benitoite-type KCaP3O9: theory against experiment

Volume: calculated: r2SCAN meta-GGA 14.97 Å³/atom; r2SCAN0 14.79 Å³/atom | experiment: 14.88 Å³/atom (293 K, diffraction)